[HSEsol] rutile titanium(IV) oxide (1 0 0) surface in P4_2/mnm, no. 136, film thickness 13.8 Å: ionization potential = 8.69 eV [measured: TiO2 (P42/mnm): ionisation energy 8.2 eV ((110) face)]